First-principles data

Formula & Space group & Case & Functional & Volume [Å³/atom] & observed \\
\hline
AgNaTe & P4/nmm & - & PET-OMAD-S (machine-learned potential) & 25 & - \\
CeOSe & F$\bar{4}$3m & - & SevenNet-0 (machine-learned potential) & 21 & - \\
zinc-blende InAs & F$\bar{4}$3m & +1% uniaxial deformation along [001] & PBE+D3 & 29 & unstrained InAs (F-43m): volume = 27.79 Å³/atom (diffraction) \\
MoW$_{2}$N$_{3}$ & P3m1 & - & rVV10 & 12 & - \\
ordered Si$_{0.5}$Sn$_{0.5}$ & Fm$\bar{3}$m & - & GFN1-xTB (tight binding) & 20 & - \\
CO$_{2}$ & P3$_{1}$21 & - & PET-OMat-S (machine-learned potential) & 7 & CO2 (Pa-3): volume = 14.82 Å³/atom (150 K, diffraction) \\
ordered InTe$_{0.5}$Se$_{0.5}$ & R3m & at p = 2 GPa & r2SCAN+D3(BJ) & 31 & - \\
Al$_{3}$RhRu$_{5}$Ti$_{3}$ & P4mm & +1.5% uniaxial deformation along [100] & DFT-PBE & 14 & - \\